Crystal	Space group	Method	Remark	Result	measured
rhombohedral CsGeBr₃	-	r2SCAN+rVV10	-	V/N 34.8 Å3/atom	-
trigonal KNdBe₄P₄	P3̄m1	r²SCAN	4f levels left out	calculated electronic band gap 0.00 eV	-
tetragonal NaGdO₂	I4₁/amd	r²SCAN	-	V/N 14.2 Å3/atom	volume 14.28 Å³/atom (diffraction)
cubic Ni₂HfGa	Fm3̄m	r²SCAN	-	magnetic moment 0.00 Bohr magnetons per atom	-
MoS₂–WS₂ alloy (30% WS₂) doped with Ta to 10^20.7 cm⁻³, grown at 800 °C, anion share 1 and a hydrogen partial pressure of 10^−4 bar, with a post-growth anneal at 675 °C	-	our DFT code (r2SCAN)	hydrogen from H2 or its compound with the anion, whichever gives it the lower chemical potential	base-10 logarithm of the hole concentration per cm³ 20.70; dopant supersaturation 0.197 eV	-
34 nm Si:P ([P] = 1×10²¹ cm⁻³) on Si:B ([B] = 1×10¹⁷ cm⁻³) after a 1250 °C/0.001 s anneal with the interstitial concentration C_I scaled by 3	-	VASP (LDA)	-	drive-in distance 11.9 nm; R_s 125 Ω/sq; junction abruptness 1.03 nm/decade; surface concentration of electrically active dopant 44.4 10¹⁹ cm⁻³	-
tetragonal Zn₂GeS₄	I4̄	HSE06	-	calculated electronic band gap 3.14 eV	-
SiO2: α-quartz with 1 N and 3 H added, in charge state +1, structure fa051f	-	our DFT code (PBEsol)	-	energy referenced to the starting point -1.23 eV	-